{"formula": "sodalite-type tetracalcium trialuminate", "xc": "r2SCAN+rVV10", "formation energy [eV/atom]": -3.3}
{"formula": "orthorhombic thulium cobaltite", "xc": "hybrid DFT (HSE06)", "remark": "4f levels left out", "calculated band gap [eV]": 3.2}
{"formula": "Ba3La4O9", "sg": "R3", "xc": "hybrid DFT (HSE06)", "magnetic moment [μB/atom]": 0.0}
{"formula": "CsCdAuS2", "sg": "Cmme", "xc": "r2SCANh", "volume [Å³/atom]": 29, "observed": "volume 27.93 Å³/atom (diffraction)"}
{"formula": "HgIn4As4Se", "sg": "R3m", "xc": "r2SCAN+rVV10", "density [g/cm³]": 6.09, "energy above competing phases [meV/atom]": 10, "cohesive energy [eV/atom]": 2.97}
{"formula": "(110) SmCu6In6 surface", "sg": "Immm", "xc": "DFT (r2SCAN)", "surface energy [J/m2]": 1.0}
{"formula": "RbSb2Se4", "sg": "P-1", "case": "neutral Se-site vacancy, Se-rich conditions", "xc": "r2SCAN+rVV10", "formation energy [eV]": 0.7}
{"formula": "Na2Au3Bi5", "sg": "Cmc2_1", "xc": "r2SCAN+rVV10", "density [g/cm³]": 10.64, "energy above competing phases [meV/atom]": 57, "cohesive energy [eV/atom]": 2.78, "states at Fermi level [per eV per atom]": 0.32}
{"formula": "Ca8TaMo15O32", "sg": "C2", "xc": "r2SCAN+U", "bulk modulus [GPa]": 111}
{"formula": "(100) Sc3ZrO surface", "sg": "Cm", "xc": "DFT (r2SCAN)", "remark": "on the O side of (100), with the saddle 0.68 eV below the gas", "barrier to splitting gaseous NH3 in r2SCAN [eV]": 0.00}
{"formula": "Hf2In", "sg": "I4/mcm", "xc": "DFT (r2SCAN)", "density [g/cm³]": 11.72, "energy above competing phases [meV/atom]": 114, "cohesive energy [eV/atom]": 5.15, "states at Fermi level [per eV per atom]": 0.80}
{"formula": "(11-20) ordered Mg0.5Zn0.5Te0.5Se0.5 surface", "sg": "R3m", "xc": "DFT (r2SCAN)", "surface energy [J/m2]": 0.4}
{"formula": "ZnIn2SnSb4", "sg": "I-42m", "case": "H interstitial", "xc": "the study of a defect (r2SCAN, against HSE06's band edges)", "defect's formation energy in mid-gap, under the growth that favours it [eV]": 1.46}
{"formula": "UCoNi", "sg": "Imma", "xc": "DFT (r2SCAN)", "energy of the cheapest swap of two unlike atoms [eV]": 0.02}
{"formula": "Ta2V3Ru", "sg": "R-3m", "xc": "r2SCAN+rVV10", "elongation of the equilibrium shape": 1.04, "flatness of the equilibrium shape": 1, "mean surface energy of the equilibrium shape [J/m²]": 3.52, "formation energy of a 5 nm particle [eV per atom]": 0.087, "sphericity of the equilibrium shape": 0.98}
{"formula": "(110) indium vanadate-V surface", "xc": "DFT (r2SCAN)", "surface energy [J/m2]": 0.9}